Simulation summary

| Crystal | Space group | System | Method | Volume per atom [Å³/atom] | experiment |
|---|---|---|---|---|---|
| WAl | P4/mmm, tetragonal | - | MACE-MPA-0 (machine-learned potential) | 15.4 | - |
| InB5N5P | P3m1, trigonal | - | rVV10 | 10.8 | - |
| ordered MoSSe0.5Te0.5 | P3m1, trigonal | -1.5% equibiaxial strain in (0001) | DFT-LDA | 18.7 | - |
| MgZn2O3 | Cm, monoclinic | +1% equibiaxial strain in (001) | PET-OMat-S (machine-learned potential) | 12.5 | - |
| Sc2AlAs3 | P-6m2, hexagonal | - | MACE-MPA-0 (machine-learned potential) | 20.3 | - |
| cubic K2PtBr6 | Fm-3m | - | r2SCAN meta-GGA | 31.0 | volume = 30.80 Å³/atom (diffraction) |
| Cs2TiF6 (cesium hexafluorotitanate) | P-3m1, trigonal | - | DFT (PBEsol) | 18.2 | volume = 18.59 Å³/atom (295 K, diffraction) |
| RhCo4Ag | P-6 | +4.5% biaxial strain in the (10-10) plane | DFT (PBE) | 13.5 | - |
| RuCuAl4 | P4/mmm | -1% biaxial strain in the (001) plane | MACE-MPA-0 (machine-learned potential) | 16.3 | - |
| ordered Sn0.75Ge0.25S0.5Se1.5 | P-3m1, trigonal | +0.8% equibiaxial strain in (0001) | DFT-LDA | 23.0 | - |
| ordered Ga0.5Al0.5N | P3m1, trigonal | P3m1 atomic arrangement with 50% mixed pairs | DFT (PBE) | 11.2 | - |
| ordered AgCl0.8Br0.2 | C2/m, monoclinic | -3% equibiaxial strain in (001) | DFT (PBEsol) | 20.4 | - |